DFT results

| Formula | Space group | measured | Functional | Remark | Result |
|---|---|---|---|---|---|
| ferrous oxide | C2/c | FeO (Fm-3m): ordered moment = 4.03 μB (for Fe, for the composition Fe₀.₉₉O, at 8 K, by neutron diffraction, on a powder) | r2SCANh | - | largest atomic magnetic moment 3.37 μ_B; magnetisation μ0M 0.00 T; ferromagnetic stabilization energy relative to the lowest competing magnetic order -39 meV per magnetic atom |
| FeNi2Se4 | I-42m | - | r2SCAN | the magnetic order is undecided | largest atomic magnetic moment 2.74 μ_B; magnetisation μ0M 0.00 T; abs(P(EF)) 0.0 %; ferromagnetic stabilization energy relative to the lowest competing magnetic order -3 meV per magnetic atom |
| SnV4Te | I4mm | - | r2SCAN | - | largest atomic magnetic moment 1.80 μ_B; magnetisation μ0M 0.00 T; abs(P(EF)) 0.0 % |
| Mn2GeS4 | Pnma | ordered moment = 4.7 μB (orthorhombic, for Mn, 4.2 K) | r2SCAN | - | largest atomic magnetic moment 4.34 μ_B; magnetisation μ0M 0.00 T; ferromagnetic stabilization energy relative to the lowest competing magnetic order -65 meV per magnetic atom |
| MoWI2Br4 | Pmma | - | r2SCAN+U | - | largest atomic magnetic moment 2.29 μ_B; magnetisation μ0M 0.00 T; ferromagnetic stabilization energy relative to the lowest competing magnetic order -136 meV per magnetic atom |
| FeMgP | P4/nmm | - | r2SCAN+rVV10 | - | largest atomic magnetic moment 2.80 μ_B; magnetisation μ0M 0.00 T; abs(P(EF)) 0.0 %; ferromagnetic stabilization energy relative to the lowest competing magnetic order -17 meV per magnetic atom |
| Sc2YCeO6 | P2_1/m | - | r2SCAN+U | the magnetic order is undecided | largest atomic magnetic moment 0.92 μ_B; magnetisation μ0M 0.00 T; ferromagnetic stabilization energy relative to the lowest competing magnetic order 0.0 meV per magnetic atom |
| MnCd3Se4 | Pmn2_1 | - | r2SCAN | - | largest atomic magnetic moment 4.31 μ_B; magnetisation μ0M 0.00 T; ferromagnetic stabilization energy relative to the lowest competing magnetic order -3 meV per magnetic atom |
| VRh2CrO6 | Pc | - | r2SCAN+U | - | largest atomic magnetic moment 2.43 μ_B; magnetisation μ0M 0.57 T; ferromagnetic stabilization energy relative to the lowest competing magnetic order 5 meV per magnetic atom |
| NaMnCrTe2 | I-4m2 | - | r2SCAN+rVV10 | - | largest atomic magnetic moment 4.09 μ_B; magnetisation μ0M 0.00 T; ferromagnetic stabilization energy relative to the lowest competing magnetic order -473 meV per magnetic atom |
| ThCm2O5 | R-3m | - | r2SCAN | - | largest atomic magnetic moment 6.36 μ_B; magnetisation μ0M 0.00 T; ferromagnetic stabilization energy relative to the lowest competing magnetic order -18 meV per magnetic atom |
| CoAg3Cl8 | P-3 | - | r2SCAN+U | - | largest atomic magnetic moment 2.70 μ_B; magnetisation μ0M 0.00 T; ferromagnetic stabilization energy relative to the lowest competing magnetic order -6 meV per magnetic atom |